Computed values

Q: What does HSEsol give for HfTi3O8 in Pm ((001)-plane biaxial strain: -1%)?
A: The theoretical E_gap is 4.65 eV.

Q: What does PW91 give for Li4TeO5 in P-1?
A: The theoretical E_gap is 2.90 eV.

Task: estimate the DFT (LDA) result for Ru2AsSe in Pmm2.
Answer: D(E) averaged from about 0.2 eV below to about 0.2 eV above E_F 0.569 states/eV per atom and average band velocity magnitude at E_F 3.325 10⁵ m/s

Task: estimate the revPBE result for MgCrPBr in Pmm2 (+4.5% [010]/[001] shear strain).
Answer: net spin moment 1.00 μB per atom

Task: estimate the PET-OMat-S (machine-learned potential) result for Ta2MnFe in P4/mmm.
Answer: cell volume per atom 14.3 A^3/atom

Q: What does DFT-PBE give for ScAlO3 in R32 (remark: doubtful)?
A: The electron effective mass m* is 1.91 m_e.

Q: What does DFT (r2SCAN) give for an atomically thin sheet of NbS2?
A: The D(E) averaged from about 0.2 eV below to about 0.2 eV above E_F is 0.894 states/eV per atom.

Q: What does DFT (LDA) give for AgNCO in R3m?
A: The harmonic mean of the directional hole effective masses is 1.177 m_e.

Q: What does HSE06@PBE give for W2Mo2SSe7 in Pm ((001)-plane biaxial strain: +3%)?
A: The theoretical smallest direct gap is 1.677 eV.

Q: What does DFT-PBE give for Sc2GaN3 in P-3m1 (at 3 GPa)?
A: The cell volume per atom is 10.8 A^3/atom.

Task: estimate the DFT-PBEsol result for an atomically thin sheet of SnGeSSe (uniaxial strain of -1% parallel to the shortest primitive vector).
Answer: resulting in-plane strain in the transverse direction 0.781 %

Task: estimate the PET-OMat-S (machine-learned potential) result for Sn2SiGe3 in Imm2 (-1% biaxial strain in the (001) plane).
Answer: E_strain 1.478 meV per atom and mean biaxial stress (tension positive) -0.885 GPa

Task: estimate the PBE0 result for Al3As2Sb in I-4m2 (cell parameters taken from Ga3As2Sb).
Answer: theoretical E_gap 2.47 eV

Q: What does r2SCAN+D4 give for rock-salt CdTe in Fm-3m (remark: doubtful: it includes the strain energy of another functional's geometry)?
A: The enthalpy of formation is -0.39 eV per atom.
In the lab, CdTe (F-43m) shows a formation enthalpy of -92.5 kJ/mol (single crystal, 298 K).

Q: What does DFT-PBE give for Ga4PBi2Sb in I-42m?
A: The cell volume per atom is 29.5 A^3/atom.

Q: What does DFT-PBEsol give for WReS4 in P-6m2 (at a pressure of 4.5 GPa)?
A: The D(E) averaged from about 0.2 eV below to about 0.2 eV above E_F is 0.509 states/eV per atom and the largest single-site spin moment (m_max) is 0.001 μ_B.

Q: What does optB88-vdW give for rocksalt CaS ((001)-plane biaxial strain: +0.75%) (remark: doubtful)?
A: The electron effective mass m* is 0.43 m_e.

Q: What does DFT-PBE give for rocksalt GaAs in Fm-3m?
A: The cell volume per atom is 20.1 A^3/atom.
In experiments on GaAs (F-43m), the volume is 22.59 Å³/atom (diffraction).

Task: estimate the MACE-MPA-0 (machine-learned potential) result for RuPt in P4/mmm.
Answer: enthalpy of formation 0.08 eV per atom

Q: What does DFT-PBE give for Sc2AlN3 in I-4m2 (remark: without LO-TO splitting)?
A: The maximum zone-center phonon frequency (no LO-TO splitting) is 684 cm-1.

Task: estimate the DFT-PBEsol result for Sc2YN3 in I4/mmm (remark: without LO-TO splitting).
Answer: maximum zone-center phonon frequency (no LO-TO splitting) 587 cm-1

Q: What does PBE+U give for Li2EuNb2O7 in Cmcm?
A: The cell parameter a is 18.31 angstrom, the cell parameter along the b axis is 5.667 angstrom and the unit-cell parameter c is 5.651 angstrom.

Task: estimate the DFT-PBE result for Mg2Cd2Se3Te in P3m1 (+3.6% biaxial strain in the (0001) plane, other dimensions held).
Answer: theoretical smallest direct gap 0.838 eV

Q: What does DFT-PBEsol give for BaSnZr2O6 in Pmm2?
A: The cell volume per atom is 14.6 A^3/atom.

Task: estimate the DFT-PBE result for PbAl2TiO6 in I-42m.
Answer: theoretical E_gap 0.99 eV

Q: What does BLYP+U give for 15R-ZnS in R3m?
A: The theoretical E_gap is 2.76 eV.
Experimentally, ZnS (β, F-43m) has a band gap of 3.6 eV (0 K).

Task: estimate the non-SCC DFTB+LJ (tight binding) result for a sheet of MoS2 (+1.5% uniaxial strain in its plane, at right angles to a shortest lattice vector, other dimensions held).
Answer: lowest ω_opt(Γ) (< 0 if imaginary) 479.0 cm-1

Q: What does DFT (LDA) give for MnCoSb2As2 in Pm (at a pressure of 12 GPa)?
A: The net spin moment is 0.10 μB per atom.

Q: What does PBE+U give for Sr3NiTa2O9 in P-3m1?
A: The largest single-site spin moment (m_max) is 1.800 μ_B.

Q: What does optB88-vdW give for RuCo2Si6 in P-3m1 (remark: doubtful: it includes the strain energy of another functional's geometry)?
A: The enthalpy of formation is -0.27 eV per atom.

Q: What does DFT-PBEsol give for an atomically thin sheet of BiInS3 (cell parameters taken from BiInSe3)?
A: The theoretical smallest direct gap is 1.543 eV.

Q: What does DFT (LDA) give for rocksalt PbTe (-1.2% uniaxial deformation along [001])?
A: The E_strain is 2.159 meV per atom and the uniaxial stress (+ tensile, − compressive) is -1.791 GPa.